| formula | symmetry | system | experiment | functional | remark | result |
|---|---|---|---|---|---|---|
| Pb2ZnS2Se | Cm | - | - | DFT-LDA | - | E_form -0.56 eV per atom |
| TiZnCl6 | R-3 | - | - | DFT (PBEsol) | - | electron effective mass m* 1.56 m_0 |
| PbSe2O5 | P21/c | -1% uniaxial strain along [010] | - | HSE06@PBE | - | calculated smallest direct gap 4.542 eV |
| InGaAlP3 | Cm | -3% uniaxial strain along [010] | - | DFT (r2SCAN) | doubtful | electron effective mass m* 0.36 m_0 |
| wurtzite SiGe | P63mc | +1.2% biaxial strain in the (0001) plane | - | DFT (r2SCAN) | - | length of lattice vector a 3.950 Å; lattice parameter c 6.434 Å; density 3.847 g/cm³; average nearest-neighbour interatomic distance 2.417 Å; minimum first-shell distance around Si 2.417 Å; longest center-to-vertex distance in the Si coordination polyhedron 2.418 Å |
| NbCu2KSe4 | Ama2 | -0.8% biaxial strain parallel to (001) | - | DFT (PBE) | - | calculated E_gap 1.45 eV |
| CsCl-type MgLa | - | - | formation enthalpy = -17.991 kJ/mol (298 K) | PET-MAD-S 1.6 (machine-learned potential) | - | E_form -0.13 eV per atom |
| Mn3NCl3 | Pm-3m | - | - | PET-OMat-S (machine-learned potential) | - | average volume per atom 17.5 Å^3/atom |
| YAuK2Cl6 | Fm-3m | fixed K2AuSbCl6 cell | - | DFT (PBEsol) | - | electron effective mass m* 0.37 m_0 |
| MoTi | Cmmm | under uniaxial strain of -0.8% in the [010] direction | - | DFT (PBE) | - | lowest Γ-point phonon frequency excluding acoustic modes (imaginary reported as negative) 164.6 cm-1 |
| Al3As2Sb | Imm2 | +2.4% uniaxial strain along [100] | - | DFT (PBEsol) | - | average volume per atom 25.2 Å^3/atom |
| MoPt2-type Ni2V | - | - | - | DFT (r2SCAN) | - | longest center-to-vertex distance in the V coordination polyhedron 2.510 Å |
| GeBi4Te7 | P-3m1 | - | band gap = 0.22 eV (0 K, intrinsic conductivity against temperature) | HSE06@PBE | doubtful: the step to a band edge, which was taken from another method's bands, may not hold here | calculated E_gap 0.66 eV |
| WTa | R-3m | - | - | PW91 | - | E_form 0.32 eV per atom |
| rock-salt ScN | Fm-3m | - | band gap = 0.9 eV | r2SCANh | doubtful: the step to a band edge, which was taken from another method's bands, may not hold here | calculated E_gap 0.95 eV |
| AlMnNa2F7 | Imma | - | - | PBE+U | - | max. atomic spin moment ms 4.670 Bohr magnetons |